BeScAlSe4 in I-4, No. 82 / mBJ / computed smallest direct gap 2.679 eV
YZrInGa in P4mm, No. 99, at the lattice parameters of ScZrInGa / OFR2 / computed band gap 0.00 eV
AlB3P3As in Pm / GFN1-xTB (tight binding) (remark: without LO-TO splitting) / highest zone-center phonon frequency 711 cm-1
paratellurite (tellurium(IV) oxide) / PBEsol / computed smallest direct gap 2.962 eV; vs lab value: smallest direct gap 3.79 eV (alpha-TeO2 (paratellurite), powder, diffuse reflectance spectroscopy)
AgMg2GaSe4 in I-42m, No. 121 / PET-OMat-S (machine-learned potential) / formation energy -0.85 eV/atom
BaCaMg2In2 in P-3m1, No. 164 / vdW-DF-cx / volume 30.5 Å³/atom
SrRu2GeAs in I4mm, No. 107, (001) in-plane biaxial strain of +3% / LDA / volume 18.9 Å³/atom
RbMgAgTe2 in I-4m2, -0.5% uniaxial strain along [001] / mBEEF / volume 32.6 Å³/atom
Cd3HgSb4As4 in R3m / PET-OMat-S (machine-learned potential) / formation energy 0.09 eV/atom
Ba2Br5 in Ibam, -1.5% biaxial strain in the (001) plane / HSE06 (remark: doubtful) / density of states within about 0.4 eV of the Fermi level 0.176 states/eV per atom
GaAlAs2 in Pmm2, No. 25, at the lattice parameters of GaAlP2 / DD-r2SCANH / computed smallest direct gap 2.011 eV
Cu2InAlO4 in C2/m, No. 12 / EV93 / mean electron effective mass 0.53 m_e
MnFe2ZnN in P4/mmm, No. 123, biaxially strained by +2% in the (110) plane, cell otherwise fixed / vdW-DF-C09 / density of states within about 0.2 eV of the Fermi level 0.995 states/eV per atom / spin polarisation near the Fermi level -44.02 % / largest spin moment on one atom 2.940 μB
TiPtSi in P-62m / PET-OMAD-S (machine-learned potential) / elastic Debye temperature 393.9 K
BiGaSeTe2 in R-3m, No. 166 / rVV10 / formation energy -0.22 eV/atom
Be2Cd2ZnTe5 in R3m / HSE06 / volume 28.7 Å³/atom
Y2TaNbO8 in P2, No. 3 / HSEsol+SOC / mean electron effective mass 2.42 m_e
Sn3SiGe4 in Amm2, +1% biaxial strain in the (100) plane, other dimensions held / PBEsol / density of states within about 0.2 eV of the Fermi level 0.091 states/eV per atom / energy relative to the unstrained cell 2.171 meV/atom / mean in-plane stress, positive in tension 1.275 GPa
Nb8Ag in I4/mmm, No. 139 / PET-OMat-S (machine-learned potential) / formation energy 0.07 eV/atom
TiSn2S4Se2 in P-3m1, No. 164 / rVV10 / shear modulus (Hill average) 20.32 GPa / Young's modulus (Hill average) 51.50 GPa / elastic constant C11 113.5 GPa / elastic constant C12 30.43 GPa / elastic constant C13 15.17 GPa
InGa2AlP2As2 in Cm / r2SCAN / volume 22.8 Å³/atom
zinc-blende SiGe / PET-MAD-S 1.6 (machine-learned potential) / mean lattice thermal conductivity at 300 K 141.1 W/(m K) / mean lattice thermal conductivity at 300 K with a single isotope of each element 200.1 W/(m K)
Mg4SeTe3 in I-42m, No. 121 / HSE06 / computed smallest direct gap 3.091 eV
CuIn3P2S2 in P-4m2, No. 115 / PBEsol+D3(BJ) (remark: doubtful: the gap is so narrow that the bands may be crossed or inverted) / computed smallest direct gap 0.096 eV